Simulation summary

According to PET-OMAD-S (machine-learned potential), Be2Sn2PAs3 (C2) (-1.5% biaxial strain in the (001) plane) (remark: without LO-TO splitting) has a top optical phonon of 587 cm-1.
According to vdW-DF-C09, Cu7In (Fm-3m) (lattice fixed to that of Pt7In) has a density of states within about 0.2 eV of the Fermi level of 0.253 states/eV per atom.
At the vdW-DF3-opt1 level, TiW2Nb3C3 (R3) shows an energy of formation of -0.5 eV/atom.
According to DFT-PBEsol, Sn2Si2Ge (R3m) (-1.6% uniaxial strain along [0001]) has a density of states within about 0.2 eV of the Fermi level of 0.054 states/eV per atom, an energy relative to the unstrained cell of 2.498 meV/atom and a uniaxial stress, positive in tension of -1.922 GPa.
At the HISS+SOC level, NbS4W (P2/m) (remark: doubtful: it includes the strain energy of another functional's geometry) shows an energy of mixing from NbS2 and WS2 in the P-3m1 structure of 7.971 meV/atom.
According to PET-MAD-S 1.6 (machine-learned potential), Y3CuAl5 (P-62m) has a bulk modulus of 72 GPa.
According to DFT-r2SCAN, CaCN2 (R-3m) has a theoretical band gap of 4.0 eV.
According to r²SCAN+D3(BJ), Cu2CaCl4 (P-42m) has a lowest optical phonon at the zone centre (negative if imaginary) of 33.27 cm⁻¹, a mean electronic relative permittivity of 3.367, a long-wavelength refractive index (mean over directions) of 1.835 and a birefringence (extraordinary less ordinary index) of -0.031.
According to DFT-PBEsol, AsLiSr (P4/nmm) (remark: doubtful) has a hole mass (harmonic mean over directions) of 0.267 m_e.
At the DFT-r2SCAN level, GaPd4SnZn2 (P4/mmm) shows a density of states within about 0.2 eV of the Fermi level of 0.366 states/eV per atom.
According to r²SCAN+D3(BJ), AgHg2InSe4 (I-42m) (biaxially strained by -1% in the (001) plane) has an energy relative to the unstrained cell of 0.649 meV/atom and a mean in-plane stress, positive in tension of -0.356 GPa.
According to MS-B86bl, Al2Ti (Cmmm) has a volume of 16 Å³/atom. In the lab, it shows a volume of 16.09 Å³/atom (diffraction).
According to r²SCAN+rVV10, In2SnSi3O11 (P1) has a volume of 14 Å³/atom.
According to DFT-r2SCAN, Ag4BiSn (P4/mmm) has a density of states within about 0.2 eV of the Fermi level of 0.335 states/eV per atom.
At the SevenNet-l3i5 (machine-learned potential) level, Ga3N4Y (I-42m) shows an energy of formation of -0.7 eV/atom.
According to DFT-HSE06, AlGa2PTe3 (Cm) has a volume of 28 Å³/atom.